Within MACE-MPA-0 (machine-learned potential), CaAl$_2$B$_2$O$_7$ (space group R32) (under an applied pressure of 8 GPa) is found to have a volume per atom of 13 Å³/atom. Within PET-MAD-S 1.6 (machine-learned potential), Hf$_2$In$_2$N (space group R$\bar{3}$m) is found to have a volume per atom of 19 Å³/atom. Within r²SCAN, ScNi (space group Pm$\bar{3}$m) is found to have a volume per atom of 16 Å³/atom. Measurements on it find a volume of 15.94 Å³/atom (diffraction). α-RbN$_3$ (space group I4/mcm) was studied in DFT-LDA, where its volume per atom equals 17 Å³/atom. Within PET-OMAD-S (machine-learned potential), Zn$_3$HgS$_4$ (space group Amm2) is found to have a volume per atom of 22 Å³/atom. Within HSE, Ca$_2$Os$_2$Ge$_2$C (space group C2/m) is found to have a volume per atom of 18 Å³/atom. Al4N3P (space group Pm) (+3% biaxial strain in the (001) plane) was studied in DFT-LDA, where its volume per atom equals 13 Å³/atom. Au$_2$AlBSe$_4$ (space group I$\bar{4}$) was studied in r²SCAN, where its volume per atom equals 21 Å³/atom. Within HSE06+D3(BJ), HfTiSe$_2$Te$_2$ (space group P2/m) (uniaxial strain ε = +1% along [010]) is found to have a volume per atom of 25 Å³/atom. Within rev-vdW-DF2, NiCuSb$_2$ (space group P$\bar{3}$m1) (-2% (11$\bar{2}$0) biaxial strain) is found to have a volume per atom of 19 Å³/atom. Experiment gives unstrained NiCuSb2 (P-3m1) a volume of 18.26 Å³/atom (diffraction). Ga4Te3Se3 (space group P1) (at 4 GPa) was studied in CHGNet 0.3.0+D3(BJ) (machine-learned potential), where its volume per atom equals 24 Å³/atom. Within GGA-PBEsol, Cs$_2$FCl (space group R$\bar{3}$m) is found to have a volume per atom of 33 Å³/atom. RbK₂H₂F (space group I4/mmm) (-0.75% biaxial strain in the (001) plane) was studied in optB88-vdW, where its volume per atom equals 22 Å³/atom. InGa$_4$As$_5$ (space group R3m) was studied in GGA-PBEsol, where its volume per atom equals 24 Å³/atom. Within GGA-PBEsol, Cs2TlInF6 (space group Fm-3m) is found to have a volume per atom of 21 Å³/atom. In$_3$GaP$_2$Sb$_2$ (space group C2) (+2% (100) biaxial strain) was studied in HSE, where its volume per atom equals 29 Å³/atom. Within HSEsol+SOC, Pb4SnSe2Te3 (space group R3m) (-3% biaxial strain in the (0001) plane) is found to have a volume per atom of 30 Å³/atom. Within r²SCAN, Rh$_5$Ir (space group P4/mmm) is found to have a volume per atom of 14 Å³/atom. Within MACE-MPA-0 (machine-learned potential), RuSe$_2$ (space group P4$_2$/mnm) is found to have a volume per atom of 21 Å³/atom. When RuSe2 (Pa-3) is measured, the volume is 17.42 Å³/atom (diffraction). Within GGA-PBEsol, Nb$_5$Cr (space group Cmmm) (under an applied pressure of 5 GPa) is found to have a volume per atom of 16 Å³/atom. ZrRu$_4$Ga$_3$ (space group P4/mmm) was studied in r²SCAN+rVV10, where its volume per atom equals 14 Å³/atom. Ge2SSeTe2 (space group P3m1) was studied in DFT-LDA, where its volume per atom equals 23 Å³/atom. Within r²SCAN, Sr3CaN2Br2 (space group R-3m) is found to have a volume per atom of 23 Å³/atom. Within r²SCAN, HfSn$_3$O$_8$ (space group P$\bar{4}$m2) is found to have a volume per atom of 14 Å³/atom. MnCuGa (space group P6$_3$/mmc) (+0.8% (11$\bar{2}$0) biaxial strain) was studied in SevenNet-l3i5 (machine-learned potential), where its volume per atom equals 14 Å³/atom. BaZrAsPO8 (space group Cm) was studied in MACE-MPA-0 (machine-learned potential), where its volume per atom equals 16 Å³/atom. orthorhombic BaSi$_2$ was studied in GGA-PBEsol, where its volume per atom equals 28 Å³/atom. When it is measured, the volume is 29.03 Å³/atom (diffraction). Within HSE, SrYSi4 (space group I-4m2) is found to have a volume per atom of 21 Å³/atom. Cu$_3$Ga$_2$Al (space group P4/mmm) was studied in r²SCAN, where its volume per atom equals 13 Å³/atom. Within r²SCAN, GaAl$_4$N$_2$P$_3$ (space group I$\bar{4}$m2) (-2.4% (001) biaxial strain) is found to have a volume per atom of 15 Å³/atom. Within r²SCAN+D3(BJ), Ga$_5$P$_2$As$_3$ (space group I$\bar{4}$m2) is found to have a volume per atom of 21 Å³/atom. BiGaO$_3$ (space group Pmc2$_1$) was studied in SevenNet-l3i5+D3(BJ) (machine-learned potential), where its volume per atom equals 13 Å³/atom.